Calculated properties

| compound | space group | system | functional | atomic volume [Å3/atom] | experiment |
|---|---|---|---|---|---|
| Pb2Fe2Si2O9 | Pbcn | - | r²SCAN+U | 13.0 | - |
| YThH₄ (yttrium thorium hydride) | I4₁/amd | - | DFT-PBEsol | 12.4 | - |
| La-Ag-Ga compound LaAg₈Ga₄ | I4/mcm | - | DFT-PBEsol | 18.5 | - |
| Tm-Ga-Al compound TmGaAl | P-6m2 | - | DFT-r2SCAN | 19.5 | - |
| GeBrCl2 | Pnma | no spin | r²SCAN+rVV10 | 25.5 | - |
| SrGa₂O₄ (strontium gallium oxide) | P2₁/m | - | r²SCANh | 12.0 | SrGa2O4 (P21/c): volume = 14.42 Å³/atom (diffraction) |
| V₄P₇ (vanadium phosphide) | P-4m2 | - | DFT-r2SCAN | 13.6 | - |
| HgCd₂ZnSb₄ (mercury cadmium zinc antimonide) | P2₁ | - | DFT-HSE06 | 28.2 | - |
| Pr4InTe3 | Pm-3m | - | r²SCAN+rVV10 | 32.6 | - |
| Ca4Sb2S | I-42d | - | r²SCAN+rVV10 | 27.9 | - |
| InAsSe | Pnma | - | rev-vdW-DF2 | 27.0 | - |
| TmRhTe | F-43m | - | r²SCAN+rVV10 | 21.8 | - |
| Nb3Re | Pm-3n | - | DFT-r2SCAN | 17.3 | - |
| LuSc₅Ag₆Sb₈ (lutetium scandium silver antimonide) | R3m | non-spin-polarized | r²SCAN+rVV10 | 24.0 | - |
| Ga₆TeSe₄S₄ | Pmmn | - | HSE06+D3 | 23.9 | - |
| Te₅S | C2 | - | r²SCAN+rVV10 | 32.3 | - |
| NiCo₃Mn₃Li₂Ge₃ | Imm2 | - | DFT-r2SCAN | 11.9 | - |
| GeSb₂Te₄ | C2/m | - | r²SCAN+rVV10 | 31.7 | - |
| CsPrGaPS2 | C2/m | - | r²SCAN+rVV10 | 29.8 | - |
| GeSb4Te6I2 | C2221 | - | DFT-r2SCAN | 36.0 | - |
| K₂LiCoH₆ (potassium lithium cobalt hydride) | Pnnm | - | r²SCAN+rVV10 | 12.2 | - |
| ZnTiN₂ (zinc titanium nitride) | P3m1 | - | r²SCANh | 10.5 | - |
| Be₄MgSe₄S | R3m | - | r²SCAN+rVV10 | 18.1 | - |
| SnCa₂SiO₄I₂ | P-1 | - | r²SCAN+rVV10 | 21.5 | - |